DFT results

Task: estimate the GGA-PBEsol result for GeSnO4 in No. 186.
Answer: formation energy from the elements -1.37 eV atom⁻¹

Q: What does GGA-PBEsol give for Pt2CuAl in P4/mmm?
A: The calculated energy band gap is 0.00 eV.

Q: What does PET-OMat-S+D3(BJ) (machine-learned potential) give for CdZnSSe in No. 156?
A: The volume per atom is 23.9 A^3/atom.

Task: estimate the GGA-PBE result for In4Ga4P5As3 in No. 8 (+1.6% uniaxial strain along [010]) (remark: doubtful: the gap is so narrow that the bands may be inverted).
Answer: hole effective mass (harmonic mean over directions) 0.057 m0

Task: estimate the HSE06@PBE result for wurtzite GaSb.
Answer: calculated minimum direct band gap 0.675 eV
Measurements on GaSb (P63mc) find a band gap of 0.84 eV (nanostructure, monochromated valence EELS onset).

Task: estimate the rev-vdW-DF2 result for Ge2Ga2Te5 in P-3m1 (-1.5% biaxial strain in the (0001) plane).
Answer: average in-plane stress (σ_xx + σ_yy)/2 (tensile > 0) -1.201 GPa

Q: What does GW (G₀W₀@PBE) give for Sc2GaN3 in No. 71 (+3.6% uniaxial strain along [100])?
A: The calculated minimum direct band gap is 2.729 eV.

Q: What does MACE-MPA-0 (machine-learned potential) give for TiIrO4 in Cmmm (+1% uniaxial strain along [001])?
A: The volume per atom is 11.1 A^3/atom.

Task: estimate the GGA-PBEsol result for MnWC2 in No. 38.
Answer: density of states within about 0.2 eV of the Fermi energy 0.439 states/eV per atom and ⟨v_F⟩ 3.939 10⁵ m/s

Q: What does r2SCAN+rVV10 give for GeSb2S4 in No. 166?
A: The lattice constant a is 3.451 angstrom, the c is 46.04 angstrom, the volumetric mass density is 4.662 g/cm³, the nearest-neighbor distance averaged over all atoms is 2.522 angstrom, the smallest first-neighbour distance of germanium is 2.420 angstrom and the maximum distance from Ge to its first-shell neighbors is 2.420 angstrom.

Q: What does r²SCAN give for Ni4B3 in Pnma?
A: The density of states within about 0.4 eV of the Fermi energy is 0.326 states/eV per atom.

Task: estimate the PET-MAD-S 1.6 (machine-learned potential) result for Al5P4As in No. 82.
Answer: volume per atom 21.0 A^3/atom